First-principles data

| Compound | Space group | experimental value | Method | Result |
|---|---|---|---|---|
| SbTeI | Pnma, no. 62 | SbTeI (C2/m): volume 34.63 Å³/atom (diffraction) | r2SCAN+rVV10 | volume 35.6 Å³/atom |
| SrFe$_2$O$_6$ | P$\bar{3}$1m, no. 162 | - | r2SCAN | calculated least direct gap 1.62 eV |
| Gd$_2$Ir$_5$Be$_2$Sn | P4/mbm, no. 127 | - | PBEsol, at 300 K with vibrations | volume at 300 K with vibrations by PBEsol 15.53 Å³ per atom |
| La3Y2NiPb3 | P63/mcm | - | PBE | formation energy -0.53 eV/atom |